First-principles data

Experimentally, ZnSnAs2 (I-42d) has a band gap of 0.7 eV (polycrystal, thermal gap from Arrhenius slope of high-temperature conductivity). HSE06 predicts that chalcopyrite zinc tin arsenide has a computed smallest direct gap of 0.76 eV. When BiNbO4 (P-1) is measured, the band gap is 3.36 eV (powder, diffuse reflectance). HSE06 predicts that monoclinic bismuth niobate (BiNbO$_4$) (C2) has a computed smallest direct gap of 4.44 eV.